Calculated properties

At the PBEsol level, CdAg3 in P63/mmc shows a volume of 17.3 Å³/atom.

At the PET-OMat-S (machine-learned potential) level, CdAgAsS3 in Cc shows a volume of 23.6 Å³/atom.

According to RPBE+D4, Ga3SeS2 in C2/m has a volume of 21.4 Å³/atom.

At the PBEsol level, CoCuGe2 in Pmn21 shows a volume of 13.5 Å³/atom.

According to MACE-MPA-0 (machine-learned potential), NiCoTi2Si2 in Pmn21 has a volume of 13.2 Å³/atom.

At the PBE level, AlSc3Y2N6 in Pmmm shows a volume of 12.3 Å³/atom.

According to PBE, TiCoCu2 in Pmmm has a volume of 12.5 Å³/atom.

At the GFN1-xTB (tight binding) level, Al3GaAs4 in Cm shows a volume of 22.2 Å³/atom.

At the GFN1-xTB (tight binding) level, Al12P9SbAs2 in Cm shows a volume of 21.7 Å³/atom.

At the r²SCAN level, SrTlI3 in Cmcm shows a volume of 43.8 Å³/atom.

According to PBEsol, Cs2SiP2 in Ibam has a volume of 32.1 Å³/atom. As measured, Cs2SiP2 (Ibam) has a volume of 32.66 Å³/atom (diffraction).

At the LDA level, Rh2O3 in R-3c shows a volume of 10.2 Å³/atom.

At the PBE+D3(BJ) level, BiSbSeTe2 in C2/m shows a volume of 30.7 Å³/atom.

According to SevenNet-0 (machine-learned potential), Cu3Ba2LuO6 in P4/mmm has a volume of 15.0 Å³/atom. Experimentally, Cu3Ba2LuO6 (P4/mmm) has a volume of 14.55 Å³/atom (diffraction).

At the PBE level, SnGeSi2O8 in P1 shows a volume of 15.1 Å³/atom.

According to SevenNet-l3i5 (machine-learned potential), rock-salt RbBr in Fm-3m has a volume of 43.7 Å³/atom. As measured, it has a volume of 40.65 Å³/atom (diffraction).